Compound  Space group  Case  Functional  Result  measured
monoclinic CoPd₄C  P2₁/c  -  PBE  unit cell dimension a 6.170 Å; unit-cell parameter b 8.236 Å; c-axis lattice parameter 8.713 Å; lattice parameter β (conventional cell) 133.4 degrees  -
AlB2-type TaB2  P6/mmm  at 6 GPa  PBE  unit cell dimension a 3.078 Å; c-axis lattice parameter 3.302 Å; calculated density 12.41 g/cm³; nearest-neighbor distance averaged over all atoms 1.993 Å; min. Ta–1NN distance 2.426 Å; maximum first-shell bond length around tantalum 2.426 Å  TaB2 (P6/mmm) at ambient pressure: density 12.38 g/cm³; TaB2 (hexagonal, P6/mmm) at ambient pressure: a = 3.1, c = 3.3 Å
tetragonal CdHgSnTe₄  I4̄  -  PBEsol  unit cell dimension a 6.202 Å; c-axis lattice parameter 12.20 Å; calculated density 6.670 g/cm³; nearest-neighbor distance averaged over all atoms 2.800 Å  -
B2 CoAl  Pm3̄m  -  PBE  unit cell dimension a 2.857 Å; calculated density 6.118 g/cm³; nearest-neighbor distance averaged over all atoms 2.474 Å; minimum pair distance r_min around Co sites 2.474 Å  a = 2.854 Å (β), density 6.14 g/cm³ (B2, from lattice parameters)
tetragonal Co₂Pd₃Si₁₀  I4/mmm  under biaxial strain of -1.6% in the (001) plane  PBEsol  unit cell dimension a 3.759 Å; c-axis lattice parameter 30.16 Å; calculated density 5.594 g/cm³; nearest-neighbor distance averaged over all atoms 2.376 Å; min. Co–1NN distance 2.273 Å; maximum first-shell bond length around cobalt 2.324 Å  -
TaNb3C2N2  R-3m  -1.6% biaxial strain in the (0001) plane  PBE  unit cell dimension a 3.099 Å; c-axis lattice parameter 31.27 Å; calculated density 9.805 g/cm³; nearest-neighbor distance averaged over all atoms 2.205 Å; min. N–1NN distance 2.200 Å; maximum first-shell bond length around nitrogen 2.232 Å  -
monoclinic Ga₅N₂Sb₂As  C2  -  PBEsol  unit cell dimension a 11.80 Å; unit-cell parameter b 5.329 Å; c-axis lattice parameter 8.411 Å; calculated density 6.063 g/cm³; nearest-neighbor distance averaged over all atoms 2.160 Å; lattice parameter β (conventional cell) 134.0 degrees  -
NaN3  C2/m  at 3 GPa  PBEsol  unit cell dimension a 5.786 Å; unit-cell parameter b 3.547 Å; c-axis lattice parameter 5.010 Å; calculated density 2.140 g/cm³; nearest-neighbor distance averaged over all atoms 1.479 Å; min. Na–1NN distance 2.377 Å  NaN3 (C2/m): a = 6.211, b = 3.658, c = 5.323 Å (on the paper's own axes); NaN3 (F5_1, trigonal, R-3m) at ambient pressure: density 1.846 g/cm³